Computed values

Q: What does GGA-PBE give for RuCu in P4/mmm (remark: doubtful: it includes the strain energy of another functional's geometry)?
A: The alloy formation energy referenced to the Fm-3m phases of copper and ruthenium is 331.9 meV atom⁻¹.

Q: What does HSE06@PBE give for vacancy-ordered double perovskite cesium hexachlorostannate (110) in Fm-3m (14.6 Å film)?
A: The calculated electronic band gap is 4.0 eV.
When bulk Cs2SnCl6 (Fm-3m) is measured, the optical gap is 4.53 eV (powder, diffuse reflectance).

Q: What does HSE give for ordered Hg0.5Cd0.5Te in I-42d?
A: The calculated electronic band gap is 0.8 eV.

Q: What does GGA-PBEsol give for N substituting for O in Ba2TiPbO6 in Fm-3m (4.17% N)?
A: The calculated maximum gap around the Fermi energy is 0.829 eV and the calculated energy gap between occupied and unoccupied states is 0.000 eV.

Task: estimate the MACE-MPA-0 (machine-learned potential) result for neutral O in an interstitial position in copper germanide (Cu3Ge) in P-6m2 (36-atom cell, Cu-rich).
Answer: formation energy E_f -1.0 eV

Q: What does revTPSS give for manganese selenide (MnSe) in P-3m1?
A: The highest spin moment of any atom is 3.970 μB.

Task: estimate the r2SCAN+rVV10 result for the (110) surface of HfTiN2 in P4/mmm (8.7 Å film) (remark: doubtful: it includes the strain energy of another functional's geometry).
Answer: γ_surf 1.8 J m-2

Task: estimate the PET-OMAD-S+D3(BJ) (machine-learned potential) result for zincblende boron phosphide (110) (20.8 Å film).
Answer: γ_surf 2.7 J m-2

Q: What does LDA give for O on the F site (1-fold site) in tin(IV) fluoride (SnF4) in I4/mmm (under +0.8% of biaxial strain in the (001) plane, 5% O) (remark: doubtful: differences from other cells or methods may come from unequal k-meshes, smearings or other settings)?
A: The highest spin moment of any atom is 0.872 μB.

Q: What does GGA-PBE give for FeMnB8 (110) in P2/m (10.0 Å film) (remark: doubtful)?
A: The WF is 5.0 eV.

Q: What does GGA-PBE give for CrSr3N3 (0001) in P6_3/m (10.5 Å film) (remark: doubtful)?
A: The ionization potential (IP) is 2.5 eV.

Q: What does LDA give for AlGaInAs3 (010) in Imm2 (6.2 Å film) (remark: doubtful: it includes the strain energy of another functional's geometry)?
A: The γ_surf is 0.8 J m-2.

Q: What does WC give for NiPtCoFe in Pm?
A: The total magnetic moment per atom is 1.3 μB per atom.
Measurements on Fe0.25Co0.25Ni0.25Pt0.25 (alloy, Fm-3m) find a saturation moment per atom of 1.464 μB (magnetization isotherm at 50 K).

Task: estimate the PBE+D4 result for an atomically thin sheet of ordered InTe0.5Se0.5 in R3m (1 layer) (remark: doubtful).
Answer: ionization potential (IP) 5.3 eV

Task: estimate the PET-MAD-S 1.6 (machine-learned potential) result for Pb3STe2 (10-10) in P-3m1 (3.9 Å film).
Answer: γ_surf 0.5 J m-2

Q: What does WC give for GaAl2TiO6 in R3?
A: The total magnetic moment per atom is 0.1 μB per atom.